Q: What does optB86b-vdW give for an ultrathin sheet of 2H-TaS₂ (3-layer)?
A: The electron work function is 6.1 eV.
Experimentally, TaS2 (P63/mmc) has a work function of 5.6 eV.

Task: estimate the DFT-PBEsol result for orthorhombic ordered Mg₀.₅Zn₀.₂₅Hg₀.₂₅S₀.₂₅Te₀.₇₅ [Pmm2].
Answer: mean separation ⟨d⟩ between zinc and its 4 closest neighbors 2.545 Å

Q: What does HSE06+D3(BJ) give for LiGe2N3 [Cmc21]?
A: The computed Eg is 4.4 eV.
In the lab, it shows a band gap of 4.16 eV.

Q: What does DFT-PBEsol give for a substitutional Au impurity at the Pd site in orthorhombic Fe₂PtPd [Cmmm] (Au doping level: 25%)?
A: The electronic DOS in a window of about ±0.4 eV centered on the Fermi energy is 0.757 states/eV per atom, the spin polarisation in the vicinity of the Fermi level is -49.09 %, the total magnetic moment per cell is 25.74 μB and the maximum site-projected spin moment is 2.868 μB.

Q: What does PET-OMat-S (machine-learned potential) give for a neutral Si vacancy (next to 2 Ge, 3 Si and 5 W) in W2GeSi3 [Cmmm] (24-atom cell, from the pure elements)?
A: The E_f is 2.0 eV.

Task: estimate the DFT-PBEsol result for a neutral interstitial Cu atom in tetragonal Ca₂SnPCl₃ [P4/mmm] (vs. pure elements, 28 atoms/cell) (remark: doubtful: it includes the strain energy of another functional's geometry).
Answer: E_f 2.8 eV

Q: What does DFT (LDA) give for an ultrathin sheet of triclinic As₂S₃ [P1̄] (thickness 1 layer)?
A: The computed Eg is 2.0 eV.
In the lab, bulk As2S3 (amorphous) shows an optical gap of 2.34 eV (optical absorption).

Task: estimate the DFT-PBE result for tetragonal AgInS₂.
Answer: computed Eg 0.3 eV
Experimentally, AgInS2 (I-42d) has a band gap of 1.87 eV (300 K).

Q: What does DFT-PBEsol give for hexagonal NbSiC₂ [P6₃mc]?
A: The lattice parameter a is 3.201 Å, the cell parameter along the c axis is 10.96 Å, the mass density is 4.951 g/cm³, the average nearest-neighbor distance is 1.952 Å and the shortest interatomic contact is 1.914 Å.

Task: estimate the DFT-PBEsol result for tetragonal ordered Sc₀.₅Ga₀.₂₅Al₀.₂₅N [P4/mmm].
Answer: hole effective mass mh* harmonically averaged over directions 0.251 m₀, shear modulus (VRH average) 160.7 GPa, Young's modulus (Voigt–Reuss–Hill average) 388.0 GPa, elastic stiffness c11 466.0 GPa and elastic stiffness c12 70.08 GPa

Task: estimate the r2SCAN+rVV10 result for orthorhombic ordered Ga₀.₂Al₀.₈P(100) surface [Imm2] (7.8-Å-thick slab).
Answer: electron affinity (EA) 4.2 eV

Q: What does DFT-PBE give for the (10-10) surface of Li5Mg [P-62m] (18.3 Å film) (remark: doubtful: it includes the strain energy of another functional's geometry)?
A: The γ_surf is 0.5 J m-2.